We ran PET-OMAD-S (machine-learned potential) on LuScPd2 [Immm] and found that its shear modulus (Hill average) is 31.49 GPa, its Young's modulus (Hill average) is 86.04 GPa, its Poisson's ratio (Hill average) is 0.366, its longitudinal speed of sound in a polycrystal is 3.921 km/s, its transverse speed of sound in a polycrystal is 1.803 km/s and its elastic Debye temperature is 228.5 K.

When SC16 GaAs is calculated with r2SCAN, the lattice constant a is 6.963 Å.

When substitutional Au on the Mg site (Au_Mg) in Mg2InSbN4 [Pmn2_1] (on 1 of 8 sublattice sites) is calculated with HSE06 (remark: doubtful), the calculated widest gap near the Fermi level is 0.984 eV.

When a neutral Ni monovacancy (v_Ni) in V2FeNiSn2 [I-42d] (24 atoms per supercell) is calculated with LDA, the calculated widest gap near the Fermi level is 0.210 eV and the calculated gap between filled and empty levels is 0.210 eV.

When substitutional Ge on the Si site (Ge_Si) (3-fold site) in Ca2RuSi2 [C2/m] (on 1 of 12 sublattice sites) is calculated with vdW-DF3-opt1, the density of states within about 0.4 eV of the Fermi level is 0.535 states/eV per atom.

We ran HSE06 on ordered Cd0.75Mg0.125Zn0.125S0.75Se0.25 [Fmm2] and found that its volume is 25.2 Å³ per atom.

When Na4UO5 [I4/m] is calculated with r2SCAN, the formation energy is -2.53 eV per atom. Experiment gives it a formation enthalpy of -2457 kJ/mol, or -2.547 eV/atom (298.15 K, assessed value quoted from a thermodynamic review).

We ran LDA on a neutral Se monovacancy (V_Se) in CrAsSe [Pca2_1] (24-atom supercell, referenced to the pure elements) (remark: doubtful: it includes the strain energy of another functional's geometry) and found that its formation energy is 3.25 eV.

We ran HSE06 on a neutral Zn monovacancy (V_Zn) (next to 3 Si) in ordered CaZnSi0.5Ge0.5 [P-6m2] (24-atom supercell, referenced to the pure elements) (remark: doubtful: it includes the strain energy of another functional's geometry) and found that its formation energy is 1.80 eV.

When a neutral C interstitial defect (C_i) in Sr2Ti2O5 [P4/mmm] (36 atoms per supercell) is calculated with r2SCAN, the largest shift of a host atom is 0.208 Å.

When substitutional Mn on the Al site (Mn_Al) in MgAl2O4 spinel [Fd-3m] (on 1 of 16 sublattice sites) is calculated with PBEsol, the substitution energy is 4.09 eV.

When substitutional Lu on the Pt site (Lu_Pt) in fluorite-type PtSn2 (on 1 of 8 sublattice sites) is calculated with HSE06, the density of states within about 0.4 eV of the Fermi level is 0.322 states/eV per atom.

When WRh [P-1] is calculated with r2SCAN+rVV10, the density of states within about 0.4 eV of the Fermi level is 0.718 states/eV per atom.

When S substituting for O in KTlO2 [R-3m] (1 in 26) is calculated with PBEsol, the calculated widest gap near the Fermi level is 0.929 eV and the calculated gap between filled and empty levels is 0.929 eV.

We ran r2SCAN on the (110) surface of Zr4ZnIn [C2/m] (7.2 Å film) and found that its mean distance to the nearest neighbour is 2.866 Å, its distance between the film's outermost nuclei is 5.271 Å and its shortest distance between two atoms is 2.803 Å.

When W substituting for Si in Mg2SiO4 [Cmc21] (1 in 10) is calculated with HSE06 (remark: doubtful: the run may have ended in a false, metastable or unconverged electronic or spin state), the substitution energy is 3.74 eV.